Simulation summary

PBEsol gives YVO4 in I41/amd a volume per atom of 13 A^3/atom. In the lab, YVO4 (I41/amd) shows a volume of 13.28 Å³/atom (diffraction).

PET-OMat-S (machine-learned potential) predicts that rhombohedral Co2TiSnO6 in R3, no. 146 has a volume per atom of 11 A^3/atom.

HSE06@PBE predicts that a nanosheet of hexagonal ordered InTe0.5Se0.5 in P63mc, no. 186 (1 layer) has a computed Eg^dir of 1.786 eV.

LAK gives the neutral S vacancy (next to 3 Mo) in hexagonal ZrMoS4 in P-6m2, no. 187 (24-atom cell) (remark: doubtful) an electronic density of states near the Fermi level (within about 0.4 eV) of 0.293 states/eV per atom.

AM05 predicts that the (010) surface plane of orthorhombic tantalum(V) oxide in Cmmm, no. 65 (6.6 Å film) has a surface formation energy of 0.7 J/m^2.

PBE gives the (110) surface of BaSrSi4 in C2221 (13.3 Å film) an E_vac − E_VBM of 3.0 eV.

SevenNet-l3i5 (machine-learned potential) predicts that orthorhombic Si2GeO6 in C222, no. 21 (remark: doubtful: the cell and its end members may not have kept one structure) has an enthalpy of mixing ΔH_mix from the P6222 end members SiO2 and GeO2 of 4.534 meV atom⁻¹.

HSE06 predicts that substitutional Sb on the Se site in trigonal Mg6S5Se in P3m1, no. 156 (1 in 4) (remark: doubtful) has a computed largest energy gap near the Fermi level of 1.478 eV, a total magnetic moment per cell of 1 μB and a largest atomic spin magnetic moment of 0.347 μB.

r2SCAN gives the (100) surface plane of tetragonal gallium(III) antimonide in I-4m2, no. 119 (10.9 Å film) a work function of 4.5 eV. Measurements on GaSb (F-43m) find a work function of 4 eV (single crystal, (100) face, p-type).

PBEsol predicts that the (001) surface plane of tetragonal CuAl4 in I4/m, no. 87 (3.9 Å film) has a work function of 4.4 eV.

r2SCAN predicts that the (11-20) surface plane of trigonal BeZn2S3 in P3m1, no. 156 (3.7 Å film) has a mean nearest-neighbor separation of 2.128 Å, a distance between the top and bottom atomic planes of the slab of 2.316 Å and a shortest nearest-neighbor distance of 2.004 Å.

PBE0 gives In3GaN4 in R3m a computed Eg^dir of 1.437 eV.

rSCAN gives a (110)-oriented film of aluminium arsenide (about 10 Å thick, with P for the outermost As) an E_vac − E_VBM of 5.7 eV.

PBE+D3 gives the (11-20) surface plane of rhombohedral ordered AlP0.5As0.5 in R3m, no. 160 (11.9 Å film) an E_vac − E_CBM of 4.4 eV.

PBE predicts that substitutional Pb on the Al site in rhombohedral GaAlO3 in R-3, no. 148 (1 in 8) has a total magnetic moment per cell of 0.926 μB and a largest atomic spin magnetic moment of 0.125 μB.

SCAN gives triclinic CsCrAsPTe7 in P1, no. 1 (remark: doubtful) an orientationally averaged effective hole mass (harmonic average) of 0.614 m_0.

HSE06 predicts that a nanosheet of Sc2Sb6SeSTe10 (remark: doubtful: the step to a band edge, which was taken from another method's bands, may not hold here) has an E_vac − E_VBM of 5.0 eV.

PBEsol gives MoVTe4 in P-6m2 an electronic density of states near the Fermi level (within about 0.4 eV) of 0.338 states/eV per atom, a spin polarisation near the Fermi level of -18.25 % and a largest atomic spin magnetic moment of 1.154 μB.

HSE06@PBE predicts that Ga2Al2P3As in Cm has a computed E_gap of 2.1 eV.

LDA predicts that a nanosheet of monoclinic WMoS2Se2 in Cm, no. 8 (3 layers) has an orientationally averaged effective hole mass (harmonic average) of 0.918 m_0.

PBEsol predicts that heazlewoodite (nickel subsulphide) has an electronic density of states near the Fermi level (within about 0.2 eV) of 0.415 states/eV per atom.

PBE+D3(BJ) gives a nanosheet of hexagonal tantalum(IV) telluride in P63mc, no. 186 (4 layers) an electronic density of states near the Fermi level (within about 0.2 eV) of 0.836 states/eV per atom.

PBEsol predicts that Ge4STe3 in Pm has a lattice parameter a of 4.208 Å, a unit-cell edge length b of 4.061 Å, a c of 11.66 Å and a β angle of the conventional unit cell of 92.27 °.

PBEsol predicts that Mg substituting for Cd in zinc-blende CdS in F-43m (1 in 16) has a lattice parameter a of 5.821 Å, an average bond length at the dopant site (4 nearest neighbors) of 2.451 Å and a ΔV/V (per-atom volumes) of -0.608 %.